According to r²SCAN+rVV10, monoclinic GaTe [C2/m] (remark: without LO-TO splitting) has a highest phonon wavenumber at q = 0 (without LO–TO splitting) of 285 cm⁻¹. In experiments on it, the highest zone-centre phonon is 284 cm⁻¹ (Raman scattering).

According to r²SCAN+rVV10, β-SnSe (remark: without LO-TO splitting) has a highest phonon wavenumber at q = 0 (without LO–TO splitting) of 170 cm⁻¹.